{"formula": "tetragonal Cu₄Pd₄Pt(001) surface", "sg": "I4/mmm", "case": "5.6 Å thin film", "xc": "DFT (PBEsol)", "density of states within about 0.2 eV of the Fermi energy [states/eV per atom]": 0.907}
{"formula": "tetragonal OsK₂CsO₄(100) surface", "sg": "I4̄m2", "case": "6.4 Å thin film", "xc": "DFT (r2SCAN)", "CBM depth below vacuum [eV]": 2.4}
{"formula": "Mg3Y4Bi", "sg": "R-3m", "case": "(11-20) surface, 8.0 Å film", "xc": "hybrid DFT (HSE06)", "calculated VBM–CBM gap [eV]": 0.0}
{"formula": "monoclinic W₄ZrHfO₁₆", "sg": "C2/m", "xc": "HSE06+D3(BJ)", "calculated VBM–CBM gap [eV]": 5.0}
{"formula": "tetragonal BiSr₅As₂", "sg": "I4/mcm", "xc": "DFT (r2SCAN)", "density of states within about 0.4 eV of the Fermi energy [states/eV per atom]": 0.290}
{"formula": "hexagonal Cr₆ZrGe₆(101̄1) surface", "sg": "P6/mmm", "case": "3.8 Å thin film", "xc": "DFT (r2SCAN)", "surface energy σ [J/m2]": 1.5}
{"formula": "trigonal Pt₃SeTe₅(101̄0) surface", "sg": "P31m", "case": "6.0 Å thin film", "xc": "SG4", "density of states within about 0.2 eV of the Fermi energy [states/eV per atom]": 0.664}
{"formula": "Fe6Al2GaB6", "sg": "C2/m", "xc": "DFT (r2SCAN)", "magnetic moment [Bohr magnetons per atom]": 0.6}
{"formula": "Cd4HgSeTe4", "sg": "Cm", "case": "(010) surface, 9.1 Å film", "xc": "hybrid DFT (HSE06)", "surface energy σ [J/m2]": 0.2}
{"formula": "orthorhombic Ag₂FeLa₅(010) surface", "sg": "Pbam", "case": "12.2 Å thin film", "xc": "HISS+SOC", "density of states within about 0.2 eV of the Fermi energy [states/eV per atom]": 0.727}
{"formula": "orthorhombic RhAgGeS₄", "sg": "Imma", "case": "neutral Ge-site vacancy (V_Ge), supercell of 28 atoms", "xc": "AM05", "remark": "doubtful: the moment doesn't fit the electron count, so bands are partly filled on this k-mesh", "calculated largest gap near EF [eV]": 0.346, "calculated energy separation between the highest filled and lowest empty states [eV]": 0.000}
{"formula": "orthorhombic Mn₃Cs₂Se₄", "sg": "Ibam", "case": "neutral Se-site vacancy (V_Se), supercell of 36 atoms", "xc": "hybrid DFT (HSE06)", "remark": "not the ground state", "calculated largest gap near EF [eV]": 1.656, "calculated energy separation between the highest filled and lowest empty states [eV]": 1.656, "net spin magnetic moment per cell [μB]": 60, "largest local magnetic moment (spin contribution) [μB]": 4.629}
{"formula": "rhombohedral Al₂Mo₄WTa(112̄0) surface", "sg": "R3̄m", "case": "11.1 Å thin film", "xc": "SOGGA", "remark": "doubtful", "density of states within about 0.2 eV of the Fermi energy [states/eV per atom]": 1.004}
{"formula": "NiSeS5F2", "sg": "P1", "xc": "rev-vdW-DF2", "mean atomic volume [Å³ per atom]": 19}
{"formula": "Sc2CoAl3", "sg": "P63/mmc", "case": "(10-10) surface, 4.5 Å film", "xc": "DFT (r2SCAN)", "density of states within about 0.2 eV of the Fermi energy [states/eV per atom]": 0.995}
{"formula": "rock salt indium(III) phosphide", "sg": "Fm3̄m", "case": "Pt dopant on an In site (Pt_In), 1 out of 16", "xc": "hybrid DFT (HSE06)", "remark": "doubtful: it includes the strain energy of another functional's geometry", "substitution energy [eV]": -1.1}
{"formula": "hexagonal AlPdMg₂(0001) surface", "sg": "P6₃/mmc", "case": "8.6 Å thin film", "xc": "r²SCAN+SOC", "calculated VBM–CBM gap [eV]": 0.0}
{"formula": "BaAgSF", "sg": "P4/nmm", "case": "(100) surface, 12.6 Å film", "xc": "DFT (PBEsol)", "CBM depth below vacuum [eV]": 2.6}
{"formula": "Ti4MoC4", "sg": "I4/m", "xc": "DFT (PBEsol)", "density of states within about 0.4 eV of the Fermi energy [states/eV per atom]": 0.445}
{"formula": "D019 Ir₃W", "case": "Y dopant on a W site (Y_W), 1 out of 6", "xc": "DFT (r2SCAN)", "density of states within about 0.4 eV of the Fermi energy [states/eV per atom]": 0.455}
{"formula": "monoclinic Sn₂Ni₃Sb₂(010) surface", "sg": "Cm", "case": "4.0 Å thin film", "xc": "DFT (PBEsol)", "surface energy σ [J/m2]": 1.0}
{"formula": "alpha-VSr₂O₄", "sg": "I4/mmm", "xc": "DFT (r2SCAN)", "density of states within about 0.4 eV of the Fermi energy [states/eV per atom]": 0.266, "spin polarization near the Fermi level [%]": 93.75, "largest local magnetic moment (spin contribution) [μB]": 0.986}
{"formula": "tetragonal Pd₄Pt₅Rh", "sg": "P4/mmm", "xc": "hybrid DFT (HSE06)", "density of states within about 0.2 eV of the Fermi energy [states/eV per atom]": 1.176}
{"formula": "trigonal Cu₂YBaGe₂", "sg": "P3̄m1", "case": "neutral Ba-site vacancy (V_Ba), supercell of 24 atoms", "xc": "HLE17", "density of states within about 0.4 eV of the Fermi energy [states/eV per atom]": 0.505}
{"formula": "Pt2CuZn", "sg": "P4/mmm", "xc": "DFT (r2SCAN)", "remark": "doubtful: the average over energy may be far from the value at the Fermi level itself, and can even change the other way", "density of states within about 0.4 eV of the Fermi energy [states/eV per atom]": 0.515}
{"formula": "Cs2KIrF6", "sg": "Fm-3m", "case": "Pb substituting for Ir, 1 in 4", "xc": "DFT (PBEsol)", "remark": "doubtful: this method may have relaxed the cell to another structure than the given one", "largest local magnetic moment (spin contribution) [μB]": 0.228}
{"formula": "rhombohedral Cu₃Ca", "sg": "R3̄m", "xc": "DFT (PBEsol)", "density of states within about 0.4 eV of the Fermi energy [states/eV per atom]": 0.404}
{"formula": "monoclinic ordered Ga₀.₁₂₅Al₀.₈₇₅Sb", "sg": "Cm", "case": "neutral O interstitial (Oᵢ), 32 atoms per supercell, pure elements as reference", "xc": "hybrid DFT (HSE06)", "remark": "doubtful: it includes the strain energy of another functional's geometry", "energy of formation [eV]": -0.9}
{"formula": "monoclinic Sc₂SbAsS₆", "sg": "Pm", "xc": "rVV10", "average electron effective mass [m_e]": 0.77}
{"formula": "monoclinic cobalt metaborate (CoB₂O₄)", "sg": "C2/c", "case": "Sb dopant on a Co site (Sb_Co), Sb doping level: 12.5%", "xc": "optB88-vdW", "remark": "not the ground state", "calculated energy separation between the highest filled and lowest empty states [eV]": 0.020}
{"formula": "triclinic copper(II) tantalate (CuTa₂O₆)", "sg": "P1̄", "case": "(001)-oriented surface, 11.9 Å thin film", "xc": "DFT (PBEsol)", "remark": "not the ground state", "surface energy σ [J/m2]": 1.4}
{"formula": "orthorhombic Ag₂BaGeS₄(001) surface", "sg": "I222", "case": "8.0 Å thin film", "xc": "GLLB-SC", "calculated VBM–CBM gap [eV]": 3.2, "experimental value": "bulk Ag2BaGeS4 (I-42m): band gap 2.02 eV (powder, UV-Vis-NIR diffuse reflectance)"}